Compound	Space group	Case	Theory	Remark	Result	measured
bulk Janus 3R-MoSSe	-	+2% biaxial strain in the (0001) plane	GFN1-xTB (tight binding)	doubtful: it relaxed to a cell whose proportions differ from the given one's by over 8%	hole mass (harmonic mean over directions) 1.150 m_e; energy relative to the unstrained cell 7.770 meV/atom; mean in-plane stress, positive in tension 3.219 GPa	-
hexagonal N2 Nb1 Ta1	P-6m2	-1.5% biaxial strain in the (0001) plane	GGA-PBEsol	-	lattice constant a 2.908 Å; lattice constant c 5.583 Å; density 12.26 g/cm³; mean distance to the nearest neighbour 2.182 Å; shortest distance from N to its first shell of neighbours 2.180 Å; longest distance from N to its first shell of neighbours 2.186 Å	-
Ag2SeS	R-3m	-	GGA-PBE	-	theoretical band gap 0.00 eV	-
hexagonal Ca1 Pb2	P63/mmc	-	revPBE	-	density of states within about 0.2 eV of the Fermi level 0.419 states/eV per atom	-
orthorhombic Ba1 O6 Pb1 Sr1 Zr1	Pmmm	on the lattice of BaSrZrTiO6	GGA-PBEsol	-	theoretical smallest direct gap 2.993 eV	-
MgGe2TiTe5	P3m1	+0.75% shear strain between [1-100] and [0001]	rev-vdW-DF2	-	mean distance to the nearest neighbour 2.810 Å; shortest distance from Ge to its first shell of neighbours 2.826 Å; longest distance from Ge to its first shell of neighbours 3.189 Å	-
rhombohedral bismuth scandate	R3c	at 5 GPa	HSEsol	-	theoretical band gap 4.13 eV	-
B2 ruthenium monosilicide	-	-	GGA-PBE	-	shear modulus (Hill average) 103.8 GPa; Young's modulus (Hill average) 274.1 GPa; elastic constant C11 496.9 GPa; elastic constant C12 132.8 GPa; elastic constant C44 69.99 GPa; Poisson's ratio (Hill average) 0.320	-
delafossite cuprous chromite	-	at 6 GPa	GGA-PBE	doubtful	largest spin moment on one atom 1.698 μB	CuCrO2 (R-3m) at ambient pressure: ordered moment = 2.8 μB (single crystal, for Cr, 5 K, neutron diffraction)
trigonal Ge6 Pb1 Si5	P3m1	-	GGA-PBE	-	volume 23.6 Å³/atom	-
tetragonal Hf1 O6 Sn1 Sr2	I4/m	+2% uniaxial strain along [110], other dimensions held	SevenNet-0+D3(BJ) (machine-learned potential)	-	lowest optical phonon at the zone centre (negative if imaginary) -93.89 cm⁻¹	-
Y2ScInN4	C2/m	+1% biaxial strain in the (100) plane	DFT-LDA	-	theoretical band gap 0.85 eV	-
InGaAl2N4	Cm	+1% biaxial strain in the (001) plane	GGA-PBEsol	-	hole mass (harmonic mean over directions) 0.764 m_e; energy relative to the unstrained cell 2.216 meV/atom; mean in-plane stress, positive in tension 3.074 GPa	-
orthorhombic Ge1 S3 Se1 Sn1	Ima2	+1.5% biaxial strain in the (001) plane	r²SCAN	-	volume 23.2 Å³/atom	-
BaTeSe	Fmmm	-0.5% biaxial strain in the (010) plane	GGA-PBEsol	-	energy relative to the unstrained cell 0.655 meV/atom; mean in-plane stress, positive in tension -0.466 GPa	-
Y2O3	R-3c	-	PET-OMAD-S (machine-learned potential)	-	volume 14.3 Å³/atom	Y2O3 (Ia-3): volume = 14.90 Å³/atom (295 K, diffraction)
tetragonal Ga2 S1 Te1	P4/mmm	-	PET-OMAD-S (machine-learned potential)	-	formation energy -0.25 eV/atom	-
tetragonal K1 O6 Sc1 Ti2	P4/mmm	-	DFT-LDA	-	formation energy -3.17 eV/atom	-
orthorhombic O4 Si1 Sn1	Cmmm	+3% biaxial strain in the (001) plane	rigid-ion Morse (force field)	-	volume 10.5 Å³/atom	-
monoclinic Nb1 O8 Ti3	P2/m	-	GGA-PBE	-	volume 11.0 Å³/atom	-
Hf1 N1 P1 Pb1	-	2D slab, +3% biaxial strain in its plane	r²SCAN	doubtful	ionization energy 4.58 eV	-
PtCoGeSi	P21/m	-	GGA-PBE	-	density of states within about 0.2 eV of the Fermi level 0.226 states/eV per atom	-
monoclinic O5 W1 Zr1	Pm	-1.5% biaxial strain in the (100) plane	GGA-PBEsol	-	volume 13.3 Å³/atom	-
PdAuSn8	C222	-	PET-OMat-S (machine-learned potential)	-	formation energy -0.17 eV/atom	-
thortveitite-type indium disilicate	-	-	GGA-PBEsol	-	formation energy -2.32 eV/atom	-
orthorhombic Ba2 O9 Sr1 Ti3	Cmmm	-0.8% uniaxial strain along [100]	rigid-ion Morse (force field)	-	volume 12.5 Å³/atom	-
cubic gold	Fm-3m	-	EAM (force field)	-	volume 17.0 Å³/atom	volume = 16.88 Å³/atom (293 K, diffraction)
tetragonal Cd1 K1 Sb1	P4/nmm	-	GGA-PBEsol	-	volume 31.2 Å³/atom	-
orthorhombic Al6 Mo1 Ti2	C222	-	r²SCAN	-	volume 16.1 Å³/atom	-
rhombohedral Cd4 Se4 Te1 Zn1	R3m	-2% uniaxial strain along [0001]	GGA-PBE	-	volume 29.5 Å³/atom	-
rhombohedral Cd1 H6 Pt1	R-3	at 3 GPa	GGA-PBEsol	-	lattice constant a 4.421 Å; lattice constant c 11.77 Å; density 7.842 g/cm³; mean distance to the nearest neighbour 1.690 Å; shortest distance from Cd to its first shell of neighbours 2.047 Å; longest distance from Cd to its first shell of neighbours 2.047 Å	-
monoclinic Ge1 O8 Si3	C2/m	-	GGA-PBE	-	hole mass (harmonic mean over directions) 1.305 m_e	-